SnAuAg2 (Fm-3m) was studied in r²SCAN, where its density of states within about 0.2 eV of the Fermi level equals 0.260 states/eV per atom and its mean Fermi velocity equals 11.96 10⁵ m/s. Ni3Sb2PCl (C2) (ε_[001] = -2%, uniaxial) was studied in GGA-PBEsol, where its density of states within about 0.4 eV of the Fermi level equals 0.521 states/eV per atom, its energy relative to the unstrained cell equals 1.486 meV/atom and its uniaxial stress, positive in tension equals -1.442 GPa. Experiment gives LaScO3 (Pnma) a band gap of 6.0 eV (onset of optical conductivity). lanthanum scandium oxide (P3m1) was studied in B3LYP, where its theoretical band gap equals 5.48 eV. NiPdPt2Ge4 (Pm) was studied in vdW-DF-cx, where its volume equals 15.8 Å³ per atom. LiNaH2 (P4/mmm) was studied in PET-OMAD-S+D3(BJ) (machine-learned potential), where its lowest optical phonon at the zone centre (negative if imaginary) equals -118.8 cm⁻¹. Within GGA-PBE, SnSi7C4Ge4 (P3m1) (-1.6% (0001) biaxial strain) is found to have a density of states within about 0.4 eV of the Fermi level of 0.173 states/eV per atom. Ir8GeSi7 (R3) was studied in MACE-MPA-0 (machine-learned potential) (remark: without LO-TO splitting), where its highest zone-center phonon equals 391 cm⁻¹. W3Ti2ZrN6 (P3m1) was studied in GGA-PBEsol, where its volume equals 10.1 Å³ per atom. As measured, unstrained MnTe (NiAs type, P63/mmc) has an ordered moment of 5 μB (for Mn). Within rev-vdW-DF2, manganese monotelluride (Cmcm) (ε_[010] = +2.4%, uniaxial) is found to have a density of states within about 0.4 eV of the Fermi level of 0.722 states/eV per atom and a largest spin moment on one atom of 3.432 μB. ReSnS4 (P-6m2) was studied in PBE+D3(BJ), where its lattice constant a equals 3.414 Å, its lattice constant c equals 11.66 Å, its density equals 6.111 g/cm³, its mean distance to the nearest neighbour equals 2.494 Å, its shortest distance from Sn to its first shell of neighbours equals 2.566 Å and its longest distance from Sn to its first shell of neighbours equals 2.566 Å. B3NPAs (P3m1) was studied in PET-OMat-S (machine-learned potential), where its formation energy equals -0.03 eV per atom. Within GGA-PBE, TiCrB (P-62m) is found to have a formation energy of -0.44 eV per atom. SnHfPb2O6 (I4/m) (-0.8% (100) biaxial strain) was studied in GGA-PBEsol, where its lattice constant c equals 8.188 Å, its density equals 9.989 g/cm³, its mean distance to the nearest neighbour equals 2.167 Å, its shortest distance from Pb to its first shell of neighbours equals 2.621 Å, its longest distance from Pb to its first shell of neighbours equals 3.164 Å and its strain normal to the (100) plane equals 0.731 %. Within GGA-PBE, AlGaInP3 (Cm) (+0.75% (100) biaxial strain) is found to have a lattice constant a of 13.22 Å, a lattice constant b of 4.020 Å, a lattice constant c of 5.703 Å, a density of 3.698 g/cm³, a mean distance to the nearest neighbour of 2.415 Å and a shortest distance from Ga to its first shell of neighbours of 2.388 Å. Within revPBE, Be3Sn (P-6m2) is found to have a density of states within about 0.2 eV of the Fermi level of 0.455 states/eV per atom and a mean Fermi velocity of 7.244 10⁵ m/s. Ga2ZnRuSc4 (R-3m) (ε_[0001] = -2.25%, uniaxial) was studied in GGA-PBEsol, where its volume equals 17.2 Å³ per atom. Mn9HfO20 (C2/m) was studied in r²SCAN, where its largest spin moment on one atom equals 2.920 μB. aluminum orthoarsenate (P3221) was studied in mBJ, where its electron effective mass equals 0.68 electron masses. Within GGA-PBE, CoPtRuMn (P4mm) (remark: not the ground state) is found to have a magnetic moment of 1.16 μB per atom. Within LDA+U, FeMnC2O6 (R-3) is found to have a largest spin moment on one atom of 4.657 μB. A 2D form of diphosphorus triselenide (-1% in-plane uniaxial strain perpendicular to the shortest lattice vector) was studied in GGA-PBE, where its ionization energy equals 5.38 eV. In experiments on Cd3Y (Fm-3m), the volume is 25.45 Å³/atom (diffraction). Within GGA-PBE, Cd3Y (Fm-3m) is found to have a volume of 23.3 Å³ per atom. Al3Cu2Pt (Fmm2) was studied in GGA-PBE, where its density of states within about 0.2 eV of the Fermi level equals 0.348 states/eV per atom. WTeO6 (P4/mmm) was studied in GGA-PBEsol (remark: doubtful), where its hole mass (harmonic mean over directions) equals 1.383 m_e. GaIn2AlO6 (R3) was studied in GGA-PBE (remark: doubtful), where its hole mass (harmonic mean over directions) equals 1.991 m_e. Within GGA-PBE, Mn3SO6 (R3) is found to have a largest spin moment on one atom of 4.463 μB. Within GGA-PBEsol, HfTe (P-6m2) is found to have a density of states within about 0.2 eV of the Fermi level of 0.125 states/eV per atom. W2TiReS8 (P3m1) was studied in PBE+D3(BJ), where its magnetic moment equals 0.03 μB per atom. Within r²SCAN, Al9NbTa2 (Fmmm) is found to have a density of states within about 0.4 eV of the Fermi level of 0.149 states/eV per atom. Within PET-OMAD-S (machine-learned potential), GeSb2Se2Te2 (I-4m2) is found to have a volume of 28.5 Å³ per atom. MgLi6O4 (P63mc) was studied in GGA-PBEsol, where its electron effective mass equals 0.60 electron masses. Al3P2N (Cmc21) was studied in LDA, where its electron effective mass equals 0.35 electron masses.